With r²SCAN, we obtain for TlTcO₃ [Pm3̄m, no. 221] a B0 of 198 GPa.
Calculations on Li2PbHfF8 [I-4] with PBE0 yield an εs of 10.9.
Calculations on alpha-SnS [Pnma, no. 62] with HSE06, on the structure from optB88-vdW yield an electronic contribution to the relative permittivity at the HSE06 level of 11.83. When SnS (Pnma) is measured, the electronic permittivity is 14 (single crystal, along c, 300 K, oscillator fit to polarised far-infrared reflectivity).
With r²SCAN, we obtain for Zn₂Co₃O₈ [P6₃mc, no. 186] a theoretical density of 5.69 g/cm^3, an energy relative to competing phases of 44 meV atom⁻¹ and an atomization energy per atom of 4.33 eV atom⁻¹.
With r²SCAN, we obtain for YP5O14 [Pnma] a phonon mean free path at 50% cumulative lattice thermal conductivity at 300 K (BTE, r2SCAN) of 13.3 nm and a four-phonon (4ph) share of scattering among the phonons responsible for heat transport at 300 K from the Peierls–Boltzmann equation in r2SCAN of 19.0 %.
Calculations on Ba₂Ga₂O₅ [Pbca, no. 61] with r²SCAN yield a theoretical density of 5.73 g/cm^3, an energy relative to competing phases of 27 meV atom⁻¹ and an atomization energy per atom of 5.20 eV atom⁻¹.
With r²SCAN, we obtain for the (103) YMoN₂ surface [Pnma, no. 62] a surface formation energy of 1.79 J m-2.
Calculations on WMo3 [Ibam] with r²SCAN yield an E_form of 0.37 eV atom⁻¹.
With r²SCAN, we obtain for zinc-blende BeS a net spin moment of 0.00 Bohr magnetons per atom.
With r²SCAN, we obtain for the (0001) MgPd₂Sn₂ surface [P3̄m1, no. 164] a surface formation energy of 0.85 J m-2.
Calculations on TiPo [P63/mmc] with r²SCAN yield a B0 of 51 GPa.
With GGA-PBEsol, we obtain for In₄Bi₃As [P4̄3m, no. 215] (wavelength: 532, thickness: 10) a solar-weighted absorptance of a planar surface of 55 %, a T_vis (daylight, 10 nm thick film) of 33 %, a hyperbolic bandwidth of 0.00 eV and a polarised reflectance contrast ΔR at 532 nm of 0 points.
With r²SCAN, we obtain for stannite Cu₂HgSiTe₄ (temperature: 300) a phonon thermal conductivity along the c axis at 300 K from r2SCAN Boltzmann transport calculations of 2.12 W/(m K).
With r2SCAN+rVV10, we obtain for CuPtTe₄ [P2/m, no. 10] a theoretical density of 8.77 g/cm^3, an energy relative to competing phases of 20 meV atom⁻¹, an atomization energy per atom of 3.59 eV atom⁻¹ and a D(EF) of 0.49 per eV per atom.
With HSE, we obtain for TlFe2Cl6 [P-31m] a theoretical E_gap of 1.43 eV.
Calculations on Ca₂PCl [R3̄m, no. 166] with r2SCAN+rVV10 yield a shear modulus of elasticity of 26 GPa and an E of 64 GPa.
With r²SCAN, we obtain for the (120) wurtz-stannite Ag₂CdSiS₄ surface a surface formation energy of 0.26 J m-2.
Calculations on Ba2HfSnO6 [Fm-3m] with r²SCAN yield a B0 of 166 GPa.
With r²SCAN, we obtain for CsNi4Sb2 [R-3m] a B0 of 63 GPa.
Calculations on PdAu3 [I4/mmm] with r2SCAN+rVV10 yield a B0 of 173 GPa.
Calculations on BaCaF4 [Cmc21] with r2SCAN, of the electrons alone, at long wavelengths yield a refractive index anisotropy (Δn) of 0.025 and a n of 1.485.
Calculations on Mg₃Fe₃(PO₄)₄ [P1, no. 1] with r2SCANh yield a net spin moment of 0.00 Bohr magnetons per atom.
Calculations on Mn₂Ir [Cmcm, no. 63] with r²SCAN yield an E_form of -0.41 eV atom⁻¹.
Calculations on InGaN2 [I-42d] with r²SCAN yield a highest principal lattice thermal conductivity (LTC) at 300 K from an r2SCAN phonon BTE calculation of 64.20 W/(m K).